Simulation summary

compound; symmetry; method; mean atomic volume [Å³/atom]; measured
C2 Cr1 O7 Rb3; Cmmm, no. 65; r2SCAN+U; 15.0; -
Ba1 Gd1 K1 O6 W1; F-43m, no. 216; r2SCAN+rVV10; 14.7; -
LiSrH3; P-3m1; r2SCAN meta-GGA; 10.9; -
Bi1 Ca2 Ge2; P4/mbm, no. 127; r2SCAN meta-GGA; 25.7; -
Mn5 Te8 W1; C2, no. 5; r2SCAN+rVV10; 31.6; -
F9 In1 Zr2; P-3m1, no. 164; DFT (PBE); 22.8; -
Pd1 Rb2 Se6; P4_2/m, no. 84; r2SCAN+rVV10; 29.1; -
Cs4 Fe2 O3 Te2; P-3m1, no. 164; r2SCAN+rVV10; 30.2; -
Ba1 Co1 La1 O4; I4mm, no. 107; r2SCAN+U; 14.1; -
As1 Cu3 Se3; R-3, no. 148; r2SCANh; 20.4; -
Ge3 Hf7 O20; P1, no. 1; r2SCAN meta-GGA; 11.1; -
Ag1 Au1 Br6 Cs2; Fm-3m, no. 225; r2SCAN+rVV10; 30.9; -
Mg1 Ni1 P1; Pnma, no. 62; r2SCAN meta-GGA; 13.4; -
Li2TlAlO4; I-42m; r2SCAN meta-GGA; 11.5; -
Ba1 Ge1 Rh2 Sb1; I4mm, no. 107; r2SCAN meta-GGA; 23.4; -
Hf1 Mn1 Si1; Pnma, no. 62; r2SCAN meta-GGA; 15.6; -
As2 Cu1 Gd1; P2_1/m, no. 11; r2SCAN meta-GGA; 19.1; -
Cl2 Pb1; Fm-3m, no. 225; r2SCAN+rVV10; 28.1; Cl2 Pb1 (Pnma): volume = 25.91 Å³/atom (diffraction)
CeRhBi; Pnma; DFT (PBE); 25.1; -
As2 Mg2 Yb1; P-3m1, no. 164; r2SCAN meta-GGA; 22.8; -
Ca2 Mn3 O8; C2/m, no. 12; r2SCAN meta-GGA; 11.4; volume = 11.53 Å³/atom (diffraction)
Na1 O6 V1 W1; P3, no. 143; DFT (PBEsol); 12.6; -
K2Cu8S7; I-4m2; r2SCAN meta-GGA; 17.8; -
MgSiAs2; C222; r2SCAN meta-GGA; 23.3; -
KAg2LaTe4; I4mm; r2SCAN+rVV10; 29.3; -
half-Heusler LuAuSn; -; r2SCAN meta-GGA; 24.0; volume = 23.58 Å³/atom (diffraction)
Al1 F1 O1; Cmcm, no. 63; HSE06+D3; 10.5; -
B1 H4 K1 O4; I-4, no. 82; r2SCAN meta-GGA; 9.7; -
Ga2 Ir3 Li7; P-3m1, no. 164; r2SCAN meta-GGA; 13.2; -
C1 Gd2 O1; I4_1/amd, no. 141; DFT (PBE); 16.0; -
Rh1 Sb1 Th1; F-43m, no. 216; r2SCAN meta-GGA; 25.1; -
Cr1 Si2; I4/mmm, no. 139; r2SCAN meta-GGA; 11.6; Cr1 Si2 (P6422): volume = 12.02 Å³/atom (diffraction)